Calculated properties

formula; symmetry; expt.; functional; remark; result
Pb5SnTe6; C2/m, no. 12; -; hybrid DFT (HSE06); doubtful; effective mass of electrons 0.14 m_0
lanthanum oxide; R-3c, no. 167; La2O3 (Ia-3): volume 18.62 Å³/atom (diffraction); PET-OMAD-S (machine-learned potential); -; average volume per atom 18 A^3/atom